Simulation summary

Compound  Space group  System  Method  Remark  Result  measured
NbAl3 (niobium trialuminide)  I4/mmm  -  MACE-MPA-0 (machine-learned potential)  -  volume 15.7 Å³/atom  -
In4Al2P3Sb3  Cm  -  r2SCAN meta-GGA  -  volume 28.1 Å³/atom  -
Hf2NbC3  P-3m1  with the lattice vectors of Ta2NbC3  DFT (PBE)  -  density of states at the Fermi level 0.251 states/eV per atom  -
PaN (protactinium nitride)  P6_3/mmc  -  revTPSS  -  volume 15.1 Å³/atom  -
CSi7  I-42m  -  PET-MAD-S 1.6 (machine-learned potential)  -  shear modulus (Hill average) 72.20 GPa; Young's modulus (Hill average) 176.9 GPa; elastic constant C11 178.3 GPa; elastic constant C12 70.15 GPa; elastic constant C13 72.69 GPa; elastic constant C33 178.0 GPa  -
brownmillerite Sr2In2O5  Ima2  -  HSE06 hybrid DFT  -  calculated band gap 2.23 eV  -
Cd3SeTe2  Cm  uniaxial strain ∥ [001]: +1%  DFT (PBEsol)  -  energy relative to the unstrained cell 0.199 meV/atom; uniaxial stress, positive in tension 0.242 GPa  -
ThBi2  P4/nmm  -  BLYP  doubtful: it includes the strain energy of another functional's geometry  energy of formation -0.48 eV/atom  -
La3Ni4Si4  Immm  (001) biaxial strain, ε = -1%  DFT (PBE)  -  density of states within about 0.4 eV of the Fermi level 0.785 states/eV per atom  -
NiAs-type TiAs  P63/mmc  +1.6% biaxial strain in the (0001) plane, other dimensions held  PET-MAD-S 1.6 (machine-learned potential)  without LO-TO splitting  top optical phonon 247 cm-1  -
SnSi2Ge3  Imm2  (001) biaxial strain, ε = +1.2%  MACE-MPA-0 (machine-learned potential)  without LO-TO splitting  top optical phonon 288 cm-1  -
Ta3WS8  Imm2  -  PBE+D3(BJ)  -  lattice constant a 3.269 Å; lattice constant b 23.48 Å; lattice constant c 5.664 Å; density 7.512 g/cm³; mean distance to the nearest neighbour 2.444 Å; shortest distance from S to its first shell of neighbours 2.421 Å  -
Ge2SbGaTe5  P3m1  -0.8% biaxial strain in the (0001) plane  rev-vdW-DF2  -  mean in-plane stress, positive in tension -0.559 GPa  -
KInBr2  P-3m1  -  DFT (PBE)  -  calculated band gap 2.70 eV  -
WMo3S7Te  P3m1  -  MACE-MPA-0+D3(BJ) (machine-learned potential)  -  lowest optical phonon at the zone centre (negative if imaginary) 14.11 cm⁻¹  -
PbBi2Se4  -  isolated sheet  HSE06@PBE  -  calculated smallest direct gap 1.543 eV  -
NaLaHfPbO6  F-43m  -  r2SCAN meta-GGA  doubtful  hole mass (harmonic mean over directions) 1.474 m_e  -
In2NAs  R3m  +2% uniaxial strain along [0001], other dimensions held  DFT (PBEsol)  -  density of states within about 0.2 eV of the Fermi level 0.167 states/eV per atom; energy relative to the unstrained cell 3.776 meV/atom; uniaxial stress, positive in tension 2.896 GPa  -
In2B3N4P  R3m  -  DFT-LDA  -  density of states within about 0.2 eV of the Fermi level 0.196 states/eV per atom  -
RbNa3O2  P-3m1  with the lattice vectors of RbAg3O2  PBE0  -  calculated band gap 1.95 eV  -
Rh (rhodium)  Fm-3m  -  DFT (PBEsol)  -  bulk modulus 299 GPa  bulk modulus = 282 GPa (fcc)
LaLuAl2O6  I-42m  +2% uniaxial deformation along [110], cell otherwise fixed  DFT (PBE)  -  mean electron mass 0.77 m_e  -
Na3AgS2  Ibam  +1% biaxial strain in the (001) plane  DFT (PBEsol)  -  lattice constant a 6.420 Å; lattice constant b 12.56 Å; lattice constant c 6.836 Å; density 2.903 g/cm³; mean distance to the nearest neighbour 2.563 Å; shortest distance from S to its first shell of neighbours 2.364 Å  Na3AgS2 (Ibam): a = 6.38, b = 12.581, c = 6.896 Å (diffraction, on the paper's own axes)
Y2InGaO6  P-6m2  (10-10) biaxial strain, ε = +1%  DFT (PBEsol)  -  lattice constant c 11.92 Å; density 5.721 g/cm³; mean distance to the nearest neighbour 2.063 Å; shortest distance from In to its first shell of neighbours 2.072 Å; longest distance from In to its first shell of neighbours 2.141 Å; strain normal to the (10-10) plane -1.030 %  -
Cd2SeTe  P3m1  (0001) biaxial strain, ε = +3%  bond-order (force field)  -  lowest optical phonon at the zone centre (negative if imaginary) 56.95 cm⁻¹  -
Zr2Ni  I4/mcm  (001) biaxial strain, ε = +1.2%  DFT-LDA  -  lattice constant a 6.444 Å; lattice constant c 5.025 Å; density 7.676 g/cm³; mean distance to the nearest neighbour 2.652 Å; shortest distance from Zr to its first shell of neighbours 2.721 Å; longest distance from Zr to its first shell of neighbours 3.414 Å  unstrained Zr2Ni (I4/mcm): density = 7.234 g/cm³ (single crystal, 293 K); unstrained Zr2Ni (CuAl2 type, I4/mcm): a = 6.49, c = 5.27 Å
InBN2  P3m1  -  SCAN  -  energy of formation 0.06 eV/atom  -
K3Au3Sb2  R-3m  -1.5% uniaxial strain along [0001]  HSE06@PBE  -  calculated band gap 1.51 eV  -
VSn2Se6  P-3m1  +1.12% [1-100]/[0001] shear strain  PBE+D3(BJ)  -  mean distance to the nearest neighbour 2.653 Å; shortest distance from Se to its first shell of neighbours 2.556 Å; longest distance from Se to its first shell of neighbours 2.707 Å  -
α-V2O5  Pmmn  at 1 GPa  PBE+D3(BJ)  -  lowest optical phonon at the zone centre (negative if imaginary) 66.44 cm⁻¹; mean electronic relative permittivity 5.772; long-wavelength refractive index (mean over directions) 2.402  V2O5 (Pmmn) at ambient pressure: electronic permittivity = 4, refractive index = 2.42
Lu4ScGaAl2O12  R3  uniaxial strain ∥ [1-100]: +1.2%  DFT (PBE)  -  calculated band gap 3.66 eV  -
CdWMoO6  -  isolated sheet  r2SCAN meta-GGA  -  work function 4.69 eV  -